Computed values

| Crystal | Space group | System | lab value | Theory | Remark | Result |
|---|---|---|---|---|---|---|
| GaAl2N3 | Cm | point defect O_i^×, 36-atom supercell, referenced to the pure elements | - | GGA-PBE | doubtful: it includes the strain energy of another functional's geometry | formation enthalpy 1.9 eV |
| OsRuAs4 | P2/m | (110) surface plane, t_film = 8.0 Å | - | MACE-MPA-0 (machine-learned potential) | - | surface energy per unit area 1.2 J m-2 |
| WTi3Si2Ge2 | Pm | Sb substituting for Si (next to 6 Si, 5 Ti and 1 W), 1 in 8 | - | rev-vdW-DF2 | - | electronic DOS in a window of about ±0.4 eV centered on the Fermi energy 0.625 states/eV per atom |
| CuPt-ordered InSb0.5As0.5 | - | (11-20) surface plane, t_film = 4.4 Å | InSb0.5As0.5 (alloy, zinc blende, F-43m): band gap 0.11 eV (film, 5 K, magneto-infrared transmission) | GGA-PBEsol | - | theoretical direct gap Eg,dir 1.482 eV |
| 211 MAX phase V2AlC | - | (11-20) surface plane, t_film = 4.3 Å | - | PET-OMat-S (machine-learned potential) | - | surface energy per unit area 2.7 J m-2 |
| RbMnSb | P4/nmm | point defect Va_Sb^×, -1.5% biaxial epitaxial strain on (001) (ordered-phase indexing), 24-atom simulation cell, elemental phases as reference | - | GGA-PBE | doubtful: it includes the strain energy of another functional's geometry | formation enthalpy 3.4 eV |
| TiGeO4 | P-421m | (001) surface plane, t_film = 11.8 Å | - | GGA-PBE | - | theoretical E_gap 1.5 eV |
| Cd2SeS | P-4m2 | neutral Cd vacancy (next to 4 Se), 24-atom cell | - | GGA-PBEsol | doubtful | M_tot per cell 0.290 μB; maximum local spin moment 0.034 μB |
| ordered MoSe1.25S0.75 | Cm | point defect P_Se (site 2 of 5), 10% P substitution | - | GFN1-xTB (tight binding) | doubtful: it relaxed to a cell whose proportions differ from the given one's by over 8% | theoretical widest gap in the density of states around EF 0.493 eV; theoretical gap between the highest occupied and lowest unoccupied levels 0.000 eV |
| ordered BaZr0.5Ti0.5O3 | P4mm | - | - | r²SCAN | - | electron effective mass 0.68 m0 |
| GeSb2Te4 | R3m | - | - | HSE | - | theoretical direct gap Eg,dir 0.476 eV |
| Li4NI | R-3m | - | - | PET-OMat-S (machine-learned potential) | - | formation energy -0.7 eV per atom |
| InGa2Sb3 | I-4m2 | point defect Va_Ga^×, 30-atom supercell, referenced to the pure elements | - | GGA-PBEsol | - | formation enthalpy 2.0 eV |
| ordered Sb2Se0.5Te2.5 | C2/m | (010) surface plane, t_film = 6.3 Å | - | GGA-PBEsol | - | surface energy per unit area 0.5 J m-2 |
| Ag2GeS3 | Cmc21 | (100) surface plane, t_film = 17.5 Å | - | GGA-PBEsol | - | valence band maximum below the vacuum level 5.6 eV |
| ZrB2 | - | (11-20)-oriented film, ≈9 Å thick, Zr → Nb substitution at the outermost Zr sites | - | GGA-PBE | - | electron work function 4.8 eV |
| BiSbS3 | Cm | - | - | GLLB-SC | - | harmonic mean of the directional hole effective masses 1.100 m0 |
| Be2YTaSi2 | P-3m1 | (11-20) surface, 5.6 Å film | - | GGA-PBEsol | - | surface energy per unit area 1.9 J m-2 |
| ordered InGa0.5Al0.5O3 | P-6m2 | point defect Al_In^×, 30-site supercell | - | revPBE | - | theoretical widest gap in the density of states around EF 1.919 eV; theoretical gap between the highest occupied and lowest unoccupied levels 1.919 eV |
| ScInN2 | P4/mmm | neutral N vacancy (next to 2 In and 4 Sc), 32-atom cell, from the pure elements | - | r²SCAN | - | formation enthalpy 3.0 eV |
| AsP | C2 | 2D slab, number of layers: 3 | - | r2SCAN+D3(BJ) | - | EA 4.3 eV |
| B2 HfCo | - | (110) surface plane, t_film = 8.8 Å | - | GGA-PBEsol | - | electron work function 4.0 eV |
| Ti4CN | Cmmm | (100) surface plane, t_film = 3.5 Å | - | GGA-PBE | - | surface energy per unit area 2.5 J m-2 |
| Cs2SnI6 double perovskite | - | (111) surface plane, t_film = 20.9 Å | - | HSE06@PBE | - | EA 5.2 eV |